Computed values

According to DFT-PBEsol, Ti5Cr2N7 in C2/m (C2/m order with 48% unlike pairs) has a total magnetic moment per atom of 0.19 μB per atom.

According to WC, Cu2In2Se3S in C2 (-0.8% uniaxial strain along [010]) (remark: doubtful: the gap is so narrow that the bands may be crossed or inverted) has a calculated direct band gap of 0.037 eV. Measurements on CuInSe1.5S0.5 (alloy, I-42d) find a band gap of 1.1 eV (film, 295 K, optical transmission).

At the DFT-PBEsol level, double perovskite LiLa2TaO6 (-1% biaxial strain in the (001) plane) shows a V/N of 12.6 Å³/atom.

According to PET-OMat-S (machine-learned potential), Cr4GaInC2 in P-6m2 has a Hill shear modulus of 90.97 GPa, a Young's modulus (Voigt–Reuss–Hill average) of 224.2 GPa, a C11 of 248.2 GPa, a C12 of 66.06 GPa, a C13 of 93.25 GPa and a C33 of 257.6 GPa.

According to DFT (LDA), an isolated sheet of GST124 (remark: doubtful) has an electron affinity χ of 4.34 eV.

According to DFT-PBE, lead hafnate in Cm has a Pb-site bond distance averaged over the first neighbor shell of 2.628 angstrom.

According to DFT-PBEsol, rock-salt aluminum arsenide has a V/N of 18.1 Å³/atom. Measurements on AlAs (F-43m) find a volume of 22.67 Å³/atom (diffraction).

According to DFT-PBE, HfZrTaNb2N5 in Imm2 has a V/N of 11.2 Å³/atom.

At the DFT-PBE level, yttrium nickel borocarbide in I4/mmm (-2% uniaxial strain along [001]) shows a V/N of 10.8 Å³/atom.

According to PW91, Pt3Bi2 in P-3m1 has a DOS within ~0.2 eV of E_F of 0.552 states/eV per atom.

According to PET-OMat-S (machine-learned potential), Fe3Pt3PdNi5 in Pm has a B_0 of 150 GPa.

At the DFT (LDA) level, rock-salt indium antimonide (remark: without LO-TO splitting) shows a highest-frequency Γ mode without LO–TO splitting of 110 cm^-1. Experimentally, InSb (zincblende, F-43m) has a highest zone-centre phonon of 179.6 cm⁻¹ (300 K, polarized micro-Raman).